## InAlN2 (space group #8), -3% strain applied along the [100] axis
RPBE results
average volume per atom: 13.2 Å3/atom

## Ag2Co2TeO6 (space group #12)
PBE+U results
a: 5.387 Å
cell length b: 9.358 Å
lattice parameter c: 6.450 Å
conventional-cell β: 101.8 degrees

## Sb2Ga2PAs3 (space group #8)
PBE+D3 results
remark: doubtful
mean density of states in a window of roughly ±0.2 eV centred on EF: 0.095 states/eV per atom

## cubic Rb2S, -2% (001) biaxial strain
HSE06@PBE results
calculated Eg: 2.93 eV

## α-NaFeO2-type SrHfN2 (space group R-3m)
DFT (PBEsol) results
a: 3.317 Å
lattice parameter c: 17.59 Å
density: 8.744 g/cm3
average nearest-neighbor distance ⟨dNN⟩: 2.332 Å
experiment: a = 3.345, c = 17.678 Å (powder X-ray diffraction)

## wurtzite BP, +2% (0001) biaxial strain
DFT (PBE) results
static dielectric constant κ: 9.2
experiment: unstrained BP (zincblende, F-43m): static permittivity 11 (300 K)

## SrPt3O6 (space group Cmmm)
MACE-MPA-0 (machine-learned potential) results
average volume per atom: 12.7 Å3/atom

## In2PAs (space group Pmn21)
DFT (PBEsol) results
Voigt–Reuss–Hill shear modulus: 28.57 GPa
modulus of elasticity (Hill average): 73.99 GPa
ν_VRH: 0.295
calculated Vickers hardness (empirical relation): 4.314 GPa
polycrystalline P-wave velocity: 4.344 km s⁻¹
speed of sound (shear waves, polycrystal): 2.343 km s⁻¹

## rocksalt GaN, -0.8% strain applied along the [111] axis
DFT-LDA results
average volume per atom: 9.1 Å3/atom
experiment: unstrained GaN (P63mc): volume 11.52 Å³/atom (diffraction)

## InYAl2N4 (space group #111)
PET-OMat-S (machine-learned potential) results
remark: without LO-TO splitting
highest-frequency Γ mode without LO–TO splitting: 647 cm⁻¹

## Mg2CdZnO4 (space group Pm), +3.38% shear strain between [001] and [010]
DFT (PBEsol) results
strain energy Es: 1.397 meV atom⁻¹
shear stress σs: 1.034 GPa

## Sr2ZrSnO6 (space group I4/m), -0.8% uniaxial strain along [001]
MACE-MPA-0 (machine-learned potential) results
strain energy Es: 0.723 meV atom⁻¹
uniaxial stress (tension positive): -2.088 GPa

## InSn (space group #221)
DFT (PBE) results
formation energy: 0.05 eV per atom

## ScYAlN3 (space group #156)
GW (G0W0@PBE) results
calculated smallest valence-to-conduction band gap at the same k-point: 2.297 eV

## CuGaBr4 (space group #12), +0.5% strain applied along the [010] axis
SevenNet-l3i5+D3(BJ) (machine-learned potential) results
average volume per atom: 25.0 Å3/atom

## Ti2CN (space group P3m1), +2.4% uniaxial strain along [0001], other dimensions held
GFN1-xTB (tight binding) results
strain energy Es: 7.608 meV atom⁻¹
uniaxial stress (tension positive): 9.405 GPa